Simulation summary

* MoReS4 in C2/m, No. 12: PET-OMat-S (machine-learned potential) (remark: doubtful: it includes the strain energy of another functional's geometry) energy of formation -0.60 eV/atom
* PdTeSe in P213, No. 198: GGA-PBEsol energy of formation -0.32 eV/atom
* LiErO2 in I41/amd: SevenNet-l3i5+D3(BJ) (machine-learned potential) energy of formation -3.06 eV/atom
* Sc2TaNbN4O2 in Amm2: GGA-PBE energy of formation -1.87 eV/atom
* ordered Zn0.75Cd0.25O in P-43m, No. 215: GGA-PBE energy of formation -1.29 eV/atom
* ordered Al0.5In0.5I3O9 in P3, No. 143: PBEsol+D3(BJ) (remark: doubtful: it includes the strain energy of another functional's geometry) energy of formation -0.75 eV/atom
* In2GaAl3P6 in Cm, No. 8: PW91 (remark: doubtful: it includes the strain energy of another functional's geometry) energy of formation -0.48 eV/atom
* Sn3PbO4 in I4mm, No. 107: LDA energy of formation -1.50 eV/atom
* ordered Zr0.5Ti0.5Si in Pmn21, No. 31: LDA (remark: doubtful: it includes the strain energy of another functional's geometry) energy of formation -0.91 eV/atom
* TiNiGe2 in Pmn21, No. 31: LDA (remark: doubtful: it includes the strain energy of another functional's geometry) energy of formation -0.40 eV/atom
* KAuS in Cmcm, No. 63: PET-OMAD-S (machine-learned potential) energy of formation -0.72 eV/atom
* RuNiAl3 in I4mm: GGA-PBE energy of formation -0.60 eV/atom
* NaBaP in P-62m: PBE+D3 (remark: doubtful: the cell isn't fully relaxed) energy of formation -0.84 eV/atom
* MgSiO3 in C2/m: GGA-PBE energy of formation -2.70 eV/atom; vs lab value: MgSiO3 (Pbca): formation enthalpy = -1546 kJ/mol (298.15 K, critical evaluation of calorimetric and phase-equilibrium data)
* MnFeNiPt5 in Immm, No. 71: PET-OMat-S (machine-learned potential) energy of formation -0.27 eV/atom
* ordered Sn0.5Ge0.5Se1.25S0.75, atomically thin sheet: PBE+D3(BJ) (remark: doubtful: it includes the strain energy of another functional's geometry) energy of formation -0.22 eV/atom